First-principles data

Compound, Symmetry, Case, observed, Functional, Remark, Result
TaSn3S8, C2/m, "sheet, 2 layers", -, r²SCAN, -, work function 5.6 eV
Y4IrAg3, P4/mmm, "(110) surface, 12.4 Å film", -, vdW-DF-C09, doubtful, electronic DOS in a window of about ±0.2 eV centered on the Fermi energy 0.774 states/eV per atom
monoclinic Y3Fe2Co6Ni, C2/m, "neutral yttrium vacancy (16-fold site), 36-atom supercell", -, r²SCAN, -, electronic DOS in a window of about ±0.4 eV centered on the Fermi energy 0.804 states/eV per atom; spin polarization around the Fermi energy -54.92 %; net spin magnetisation per cell 40.98 μB; maximum local spin moment 2.886 μB
orthorhombic ordered Sn0.25Si0.25Ge0.5, Pmm2, "neutral germanium vacancy (site 3 of 6), 32-atom supercell", -, SCAN, -, maximum local spin moment 0.000 μB
orthorhombic CdHg2SeTe2, Cmc21, "(1 0 0) surface, 13.5-Å-thick slab", -, HISS+SOC, doubtful: it includes the strain energy of another functional's geometry, surface energy γ 0.1 J m⁻²
rhombohedral BaRh2In, R-3m, "(10-10) surface, 6.7-Å-thick slab", -, PET-OMAD-S (machine-learned potential), -, surface energy γ 1.2 J m⁻²
hexagonal ScSe, P63/mmc, "neutral selenium vacancy (site 2 of 2), supercell size: 32 atoms, chemical potential limit: Sc-rich", -, r²SCAN, -, defect formation energy 0.9 eV
orthorhombic Li3Ag2Cu, Amm2, -, -, r²SCAN, -, average bond length from Li to its 12 closest atoms 2.791 Å
cubic Sc2IrCo, Fm-3m, "(1 1 0) surface, 11.1-Å-thick slab", -, DFT-LDA, doubtful: it includes the strain energy of another functional's geometry, surface energy γ 2.1 J m⁻²
trigonal VPt2S6, P-3m1, "iron dopant on a vanadium site, 1 out of 4", -, r2SCAN+rVV10, -, substitutional energy 2.1 eV
two-layer pseudowollastonite (CaSiO3), -, "sodium dopant on a calcium site (site 1 of 2), 1 out of 6", -, GGA-PBEsol, -, calculated widest DOS gap near the Fermi level E_F 4.739 eV; calculated energy gap between occupied and unoccupied states 0.000 eV
tetragonal BaPt4Al4, I4/m, "(1 0 0) surface, 8.7-Å-thick slab", -, r2SCAN+SOC, -, work function 4.3 eV
tetragonal TiNb7, I4/mmm, "(1 0 0) surface, 11.5-Å-thick slab", -, HSEsol, -, work function 4.7 eV
Ti6Ga2As, P-62m, "(10-10) surface, 12.1 Å film", -, GGA-PBEsol, -, electronic DOS in a window of about ±0.2 eV centered on the Fermi energy 1.136 states/eV per atom
Ta5Al3, Cmmm, "Ti substituting for Ta (site 1 of 3), 1 in 20", -, GGA-PBEsol, -, electronic DOS in a window of about ±0.4 eV centered on the Fermi energy 0.637 states/eV per atom
orthorhombic CuInSiO4, Imma, "bismuth dopant on a silicon site, 1 out of 6", -, optB86b-vdW, doubtful: it includes the strain energy of another functional's geometry, substitutional energy 4.0 eV
tetragonal Nb14VSn, P4/mmm, "tantalum dopant on a niobium site (site 3 of 5), 1 out of 28", -, SCAN+rVV10, doubtful: it includes the strain energy of another functional's geometry, substitutional energy 0.0 eV
SrPd2P4, -, "thin film exposing the (100) face, thickness: approx. 10 Å, indexing: ordered cell, substitution: As for outermost P", -, HSE, -, work function 4.2 eV
pyrite-type PtO2, -, -, PtO2 (P-3m1): density 10.2 g/cm³, r²SCAN, -, a 4.932 Å; crystallographic density D_x 12.57 g/cm3; average nearest-neighbor distance ⟨d_NN⟩ 2.016 Å; minimum distance between any two atoms 2.016 Å
tetragonal CaNi4Si6, I-42m, -, -, r2SCAN+rVV10, -, enthalpy of formation -0.4 eV atom⁻¹
orthorhombic La4Cd2Zn2Sb3PO4, Fmm2, -, -, GGA-PBEsol, -, crystallographic density D_x 6.865 g/cm3; average nearest-neighbor distance ⟨d_NN⟩ 2.530 Å; a 8.412 Å; b lattice parameter 8.429 Å; cell parameter along the c axis 18.71 Å; average bond length from Sb to its 4 closest atoms 2.799 Å
tetragonal Sr3Mg2, P4/mmm, "(1 1 0) surface, 11.8-Å-thick slab", -, HSE, -, work function 2.7 eV
tetragonal ordered In0.4Al0.6Sb, I-4m2, "(1 0 0) surface, 6.7-Å-thick slab", -, MGGAC, -, EA 4.8 eV
orthorhombic Mg2Au, Pnma, "neutral magnesium self-interstitial, supercell size: 24 atoms, chemical potential limit: Mg-rich", -, HSE, doubtful: it includes the strain energy of another functional's geometry, defect formation energy 1.6 eV
monoclinic CaZnAs, C2/m, -, -, PET-MAD-S 1.6 (machine-learned potential), -, enthalpy of formation -0.9 eV atom⁻¹
rhombohedral RbCrC2O6, R-3, "germanium dopant on a carbon site, 1 out of 8", -, r²SCAN, doubtful: two programs disagree under PBEsol, substitutional energy 1.0 eV
orthorhombic FePt2Mn, Cmmm, -, -, HSE12s, -, electronic DOS in a window of about ±0.4 eV centered on the Fermi energy 0.241 states/eV per atom; spin polarization around the Fermi energy -24.44 %; maximum local spin moment 4.480 μB
TiAl, I41/amd, -, "TiAl (P4/mmm): band gap 0 eV (metallic, no gap)", MS-B86bl, -, calculated bandgap energy 0.0 eV
orthorhombic Ta2Ru3Pd3, Pmmm, "nickel dopant on a palladium site (next to 2 Pd, 6 Ru and 4 Ta), 1 out of 12", -, r²SCAN, -, substitutional energy 0.1 eV
GaAlP2, P21/m, "neutral Ga-on-Al antisite, 32-atom cell, from the pure elements", -, PET-OMat-S (machine-learned potential), -, defect formation energy 0.2 eV
orthorhombic Zr5TaCoGa2, Ama2, pair in the far arrangement, -, PBEsol+DMFT, -, largest long-lived d-shell local moment in the paramagnetic state 0.090 μB; maximum short-time (τ = 0) d-shell moment 1.448 μB
epsilon-TaN, P-62m, "cerium dopant on a tantalum site (3-fold site), 1 out of 18", -, mBEEF, doubtful: it includes the strain energy of another functional's geometry, substitutional energy 1.1 eV